When Ti₈Fe₇Al₁₅ (space group Imm2, no. 44) is calculated with PBE, the volume is 14.2 Å³ per atom.
When BaCa₂Bi₂ (space group P3̄m1, no. 164) is calculated with LAK (remark: doubtful), the CBM effective mass is 0.13 m_e.
We ran PBE+U on CaFe₂Nb₂O₉ (space group Cmc2₁, no. 36) and found that its volume is 13.2 Å³ per atom.
When ordered W₀.₇₅Mo₀.₂₅SSe (space group P3m1, no. 156) (+1.2% uniaxial strain parallel to [11̄00]) is calculated with PBE+D3(BJ) (remark: doubtful), the CBM effective mass is 0.60 m_e.
We ran PBE+D3(BJ) on AlB₇N₈ (space group Imm2, no. 44) (at a pressure of 8 GPa) and found that its volume is 8.2 Å³ per atom.
We ran PBE+D3(BJ) on Al₂Cd (space group I4/mmm, no. 139) and found that its formation energy is 0.12 eV per atom.
We ran revTPSS on KLaSn₂O₆ (space group P4/mmm, no. 123) ((001) biaxial strain, ε = +3%) and found that its theoretical band gap Eg is 1.23 eV.
When TiWNS (space group P6̄m2, no. 187) is calculated with PBEsol, the density of states N(E) averaged over approximately EF ± 0.2 eV is 0.561 states/eV per atom.
We ran LAK on a 2D slab of ordered Hf₀.₅Zr₀.₂₅Ti₀.₂₅S₂ and found that its CBM effective mass is 0.64 m_e.
We ran SevenNet-0 (machine-learned potential) on PtHgO₂ (space group P2₁/c, no. 14) (remark: doubtful: it relaxed to a cell whose proportions differ from the given one's by over 8%) and found that its volume is 15.5 Å³ per atom.
When a 2D slab of SnSb₂Te₄ (biaxial strain ε∥ = +2.4%) is calculated with PBEsol, the ionisation energy is 5.15 eV.
When Fe3Li (space group Pm-3m) is calculated with PET-OMat-S (machine-learned potential), the formation energy is 0.22 eV per atom.
We ran LDA on NiAs-type MnSe (space group P6₃/mmc, no. 194) ((0001) biaxial strain, ε = +2%) and found that its volume is 17.8 Å³ per atom. As measured, unstrained MnSe (P63mc) has a volume of 24.70 Å³/atom (diffraction).
When Pb₃ZrTi₂O₉ (space group Pmm2, no. 25) ((001) biaxial strain, ε = +0.5%) is calculated with PET-MAD-S 1.6 (machine-learned potential), the energy relative to the unstrained structure is 0.392 meV/atom and the half-trace of the in-plane stress tensor (compression negative) is 0.948 GPa.
When ordered Sn₀.₆₂₅Ge₀.₃₇₅ (space group P4̄3m, no. 215) ((001) biaxial strain, ε = -2.4%) is calculated with PBEsol, the theoretical band gap Eg is 0.00 eV.
We ran LDA on HgSiN2 (space group I-42d) (at 2.5 GPa) and found that its volume is 11.6 Å³ per atom.
We ran GW (G0W0 from PBE) on ordered Sn₀.₅Ge₀.₅O₂ (space group I4̄m2, no. 119) and found that its theoretical minimum direct energy gap is 3.113 eV.
We ran PBEsol on Cs₂PtC₂ (space group P3̄m1, no. 164) (remark: doubtful) and found that its orientationally averaged electronic relative permittivity εr,∞ is 7.800 and its mean long-wavelength refractive index is 2.793.
When ordered GeS₀.₅Se₀.₅ (space group Pmn2₁, no. 31) ((010) biaxial strain, ε = +1.2%) is calculated with rev-vdW-DF2, the energy relative to the unstrained structure is 1.649 meV/atom and the half-trace of the in-plane stress tensor (compression negative) is 1.079 GPa.
When Au (space group Im3̄m, no. 229) is calculated with PBE, the volume is 18.0 Å³ per atom. Experiment gives Au (Fm-3m) a volume of 16.96 Å³/atom (diffraction).
When HfS₂ (space group P2₁/c, no. 14) is calculated with PBE, the shortest Hf–X distance (X any atom) is 2.486 angstrom.
We ran PBEsol on Au₈S (space group F4̄3m, no. 216) and found that its density of states N(E) averaged over approximately EF ± 0.2 eV is 0.139 states/eV per atom.
We ran PBEsol on MnFeAs (space group P6̄2m, no. 189) (remark: doubtful) and found that its density of states N(E) averaged over approximately EF ± 0.2 eV is 0.446 states/eV per atom and its spin polarization around the Fermi energy is -21.17 %.
We ran rVV10 on NbTiMo₂Te₈ (space group Pmm2, no. 25) and found that its volumetric mass density is 6.874 g/cm^3, its nearest-neighbor distance averaged over all atoms is 2.782 angstrom, its unit-cell edge length a is 3.669 angstrom, its cell length b is 13.93 angstrom, its length of lattice vector c is 6.399 angstrom and its avg. NN distance at the Nb site (6 neighbors) is 2.827 angstrom.